Simulation summary

Calculations on NiFe$_2$Mo in #123 (under 2.5 GPa) with DFT (r2SCAN) (remark: doubtful; without LO-TO splitting) yield a highest optical phonon frequency at Γ of 280 cm^-1.
Calculations on Cu$_4$AuHf in #216 with DFT (r2SCAN) yield an average volume per atom of 13.6 Å3/atom.
Calculations on CaAg2S2 in P-3m1 with DFT (PBEsol) (remark: doubtful) yield an ε(0) of 15.7.
With MS-B86bl, we obtain for GaIn$_2$Ag$_3$Pd$_3$Pt$_3$ in #35 an enthalpy of formation of -0.31 eV per atom.
With PET-MAD-S 1.6 (machine-learned potential), we obtain for B4 magnesium selenide (biaxial ε$_∥$ = +1%, (0001) plane) an energy difference ΔE with respect to the unstrained lattice of 1.358 meV per atom and an average in-plane stress (σ$_{xx}$ + σ$_{yy}$)/2 (tensile > 0) of 0.795 GPa.
Calculations on ordered In$_{0.5}$Ga$_{0.25}$Al$_{0.25}$Sb$_{0.25}$P$_{0.75}$ in #6 with DFT (r2SCAN) yield a density ρ of 4.499 g/cm3, an average distance from each atom to its closest neighbor of 2.451 Å, a lattice parameter a of 6.767 Å, a b-axis length of 4.125 Å, a lattice constant c of 7.154 Å and a lattice parameter β (conventional cell) of 90.28 degrees.
Calculations on Al$_6$AgCuTa$_4$ in #12 with MACE-MPA-0 (machine-learned potential) yield a Hill-averaged shear modulus G$_H$ of 70.29 GPa, a polycrystalline Young's modulus (Hill) of 185.1 GPa, a ν (Hill average) of 0.317, an isotropic aggregate V$_P$ of 5.326 km/s, a speed of sound (shear waves, polycrystal) of 2.757 km/s and a Debye temperature derived from elastic moduli of 366.0 K.
Calculations on Zn$_3$PbS$_2$Se$_2$ in #6 with DFT (PBEsol) yield a calculated direct band gap of 1.613 eV.
With rev-vdW-DF2, we obtain for Hg$_6$MgSe$_5$Te$_2$ in #160 (remark: doubtful: it includes the strain energy of another functional's geometry) an enthalpy of formation of -0.23 eV per atom.
With MGGAC, we obtain for AuCuVNb$_2$ in #107 an average DOS within approximately ±0.4 eV of the Fermi level of 0.665 states/eV per atom.
With PET-OMat-S+D3(BJ) (machine-learned potential), we obtain for NbFeP in F-43m an isotropic aggregate V$_P$ of 7.131 km/s, a speed of sound (shear waves, polycrystal) of 3.980 km/s and a Debye temperature derived from elastic moduli of 547.7 K.
Calculations on Cu$_2$AgCl$_4$ in #82 with DFT (r2SCAN) yield an average DOS within approximately ±0.2 eV of the Fermi level of 1.115 states/eV per atom.
Calculations on Ta$_2$YLaO$_8$ in #5 with DFT (PBEsol) yield a speed of sound (shear waves, polycrystal) of 2.966 km/s and a Debye temperature derived from elastic moduli of 421.8 K.
Calculations on Ga$_2$NiSe$_4$ in #121 with hybrid DFT (HSE06) yield a maximum site-projected spin moment of 1.527 μ_B.
Calculations on K4AuHCl2 in P2/m with PBEsol+D3 yield an electron effective mass m* of 0.52 mₑ.
Calculations on LaCa$_4$B$_3$O$_{10}$ in #8 (under 10 GPa) with DFT (r2SCAN) yield a maximum first-shell bond length around calcium of 2.699 Å and a relative change in volume ΔV/V$_0$ of -7.834 %.
With DFT (LDA), we obtain for Pb2Zn2STe3 in Pm a Debye temperature derived from elastic moduli of 184.8 K.
With DFT (PBEsol), we obtain for Pt$_3$O$_8$ in #148 an average volume per atom of 10.5 Å3/atom.
With DFT (r2SCAN), we obtain for Cd$_3$Pd in #69 an average DOS within approximately ±0.4 eV of the Fermi level of 0.281 states/eV per atom and a highest Γ-point phonon frequency of the simulation cell of 170.9 cm^-1.
Calculations on NaLaS$_2$ in #160 with hybrid DFT (HSE06) yield a calculated bandgap of 3.38 eV.
Calculations on LiNbO3-type magnesium metatitanate with DFT (r2SCAN) (remark: without LO-TO splitting) yield a highest optical phonon frequency at Γ of 797 cm^-1. When MgTiO3 (R-3) is measured, the highest zone-centre phonon is 714 cm⁻¹ (powder, 293 K, Raman spectroscopy).
With DFT (r2SCAN), we obtain for PtCo$_4$Ti in #216 (remark: doubtful) an average DOS within approximately ±0.2 eV of the Fermi level of 1.102 states/eV per atom, a spin polarisation in the vicinity of the Fermi level of -56.32 % and a maximum site-projected spin moment of 1.887 μ_B.
With DFT (LDA), we obtain for ordered GaP$_{0.25}$As$_{0.5}$Sb$_{0.25}$ in #115 a lowest zone-center optical phonon frequency (negative if imaginary) of 48.54 cm^-1.
Calculations on double perovskite BiLuBa$_2$O$_6$ with hybrid DFT (HSE06) (remark: doubtful: it includes the strain energy of another functional's geometry) yield an enthalpy of formation of -2.46 eV per atom.